DFT results

We ran DFT-r2SCAN on ZrNb3 (space group Cmme) and found that its average volume per atom is 19.2 A^3/atom. We ran DFT-HSE06 on perovskite potassium trifluoromagnesate (space group Pm-3m, #221) and found that its average volume per atom is 12.8 A^3/atom. As measured, KMgF3 (Pm-3m) has a volume of 12.70 Å³/atom (diffraction). When rhombohedral ZnFe3O6 (space group R3, #146) is calculated with r2SCAN+U, the average volume per atom is 10.1 A^3/atom. We ran DFT-r2SCAN on B2 PdBe (space group Pm-3m, #221) and found that its average volume per atom is 11.1 A^3/atom. In the lab, it shows a volume of 11.13 Å³/atom (diffraction). We ran PBE0 on orthorhombic BaHfF6 (barium hexafluorohafnate) (space group Cmme, #67) and found that its average volume per atom is 15.1 A^3/atom. When Ti2Pd3 (space group Cmcm) is calculated with DFT-PBE, the average volume per atom is 15.7 A^3/atom. As measured, it has a volume of 15.33 Å³/atom (diffraction). We ran r2SCAN+U on inverse spinel nickel cobalt oxide (space group Imma, #74) and found that its average volume per atom is 9.7 A^3/atom. We ran r2SCAN+rVV10 on rhombohedral Pb4GeTe5 (space group R-3m, #166) and found that its average volume per atom is 32.5 A^3/atom. We ran DFT-r2SCAN on tetragonal LaPdSi (space group P4/nmm, #129) and found that its average volume per atom is 21.9 A^3/atom. We ran DFT-PBE on cubic ScCo2 (space group Fd-3m, #227) and found that its average volume per atom is 13.7 A^3/atom. Experiment gives it a volume of 13.63 Å³/atom (diffraction). When beta-lithium metagallate is calculated with r2SCANh, the average volume per atom is 10.6 A^3/atom. In experiments on LiGaO2 (Pna21), the volume is 10.75 Å³/atom (diffraction). When monoclinic LiCrO2 (lithium chromite) (space group C2/m, #12) is calculated with r2SCAN+U, the average volume per atom is 8.5 A^3/atom. Experiment gives LiCrO2 (R-3m) a volume of 8.76 Å³/atom (diffraction). We ran r2SCAN+D4 on (H3O)Cl2 (space group C2/m) and found that its average volume per atom is 15.5 A^3/atom. We ran DFT-r2SCAN on cubic Rh3Sn2Ge2 (space group I213, #199) and found that its average volume per atom is 17.9 A^3/atom. When monoclinic Na2CdO2 (space group C2/c, #15) is calculated with DFT-PBEsol, the average volume per atom is 15.0 A^3/atom. When YFeH3 (space group Cmcm) is calculated with DFT-PBEsol, the average volume per atom is 8.9 A^3/atom. When cubic CsSrCl3 (space group Pm-3m) is calculated with DFT-HSE06, the average volume per atom is 37.0 A^3/atom. We ran DFT-r2SCAN on NaAl(CO3)(OH)2 (space group Imma) and found that its average volume per atom is 9.7 A^3/atom. As measured, it has a volume of 9.84 Å³/atom (diffraction). When orthorhombic Mn5RhIr2 (space group Cmmm, #65) is calculated with DFT-r2SCAN, the average volume per atom is 13.8 A^3/atom. We ran r2SCAN+rVV10 on ilmenite-type silver bismuthate and found that its average volume per atom is 14.4 A^3/atom. Experimentally, AgBiO3 (R-3) has a volume of 14.81 Å³/atom (diffraction). When rhombohedral NbVC2 (space group R-3m, #166) is calculated with DFT-r2SCAN, the average volume per atom is 10.1 A^3/atom. We ran r2SCAN+rVV10 on rhombohedral GdBrF2 (space group R-3m, #166) and found that its average volume per atom is 18.0 A^3/atom. We ran DFT-r2SCAN on cubic Laves phase HoAl2 and found that its average volume per atom is 19.8 A^3/atom. When tetragonal NbCo4Be2Si2 (space group P4/nmm, #129) is calculated with DFT-r2SCAN, the average volume per atom is 10.5 A^3/atom.